Calculated properties

Ga2HfTaN5 in Pc
functional: DFT-r2SCAN
E_form: -1.1 eV atom⁻¹

CoSbO2(PO4) in No. 1
functional: r2SCAN+U+rVV10
E_form: -1.9 eV atom⁻¹

Sc3ZrN in No. 160
functional: DFT-r2SCAN
E_form: -0.9 eV atom⁻¹

Bi2IrVTe6 in No. 14
functional: r2SCAN+rVV10
E_form: -0.3 eV atom⁻¹

FeMoO4 (ferrous molybdate) in No. 113
functional: r2SCAN+U
E_form: -1.9 eV atom⁻¹
expt.: FeMoO4 (phase not stated): formation enthalpy = -1075 kJ/mol (298 K)

NbO(SeO3)F in No. 1
functional: r2SCAN+rVV10
E_form: -2.1 eV atom⁻¹

LiCaP in No. 44
functional: LAK
E_form: -1.1 eV atom⁻¹

GaSnO2 in No. 147
functional: r2SCAN+rVV10
E_form: -1.6 eV atom⁻¹

KBi2ScTiOs2O12 in No. 146
functional: DFT-HSE06
E_form: -1.7 eV atom⁻¹

TaFe2As3 in No. 139
functional: r2SCAN+rVV10
E_form: 0.0 eV atom⁻¹

Sr2Al2O5 in No. 2
functional: DFT-r2SCAN
E_form: -3.3 eV atom⁻¹

K4Sr4TiNb4Tc3O24 in No. 215
functional: DFT-r2SCAN
E_form: -2.7 eV atom⁻¹

Mo2Se5 in No. 1
functional: r2SCAN+rVV10
E_form: -0.6 eV atom⁻¹

VW2 in No. 69
functional: DFT-r2SCAN
E_form: -0.1 eV atom⁻¹

ScMnNi4 in No. 216
functional: DFT-r2SCAN
E_form: -0.4 eV atom⁻¹

P3N5 (phosphorus(V) nitride) in No. 14
functional: DFT-r2SCAN
E_form: -0.3 eV atom⁻¹
expt.: P3N5 (phase not stated): formation enthalpy = -71.4 kcal/mol (relative to white phosphorus)

Ti2B2C in No. 194
functional: DFT-r2SCAN
E_form: -1.0 eV atom⁻¹

Ta4Si in No. 63
functional: DFT-r2SCAN
E_form: -0.3 eV atom⁻¹

Ni5Zn in No. 189
functional: DFT-r2SCAN
E_form: 0.0 eV atom⁻¹

Fe7O7(OH)5 in No. 8
functional: r2SCAN+U+rVV10
E_form: -1.4 eV atom⁻¹

ScTa3N6 in No. 146
functional: DFT-r2SCAN
E_form: -1.4 eV atom⁻¹

Nb4SbS8 in No. 51
functional: r2SCAN+rVV10
E_form: -1.2 eV atom⁻¹

orthorhombic platinum monosilicide
functional: DFT-r2SCAN
E_form: -0.7 eV atom⁻¹
expt.: formation enthalpy = -120 kJ/mol (298.15 K)

V3Fe3Sn4 in No. 2
functional: DFT-r2SCAN
E_form: 0.0 eV atom⁻¹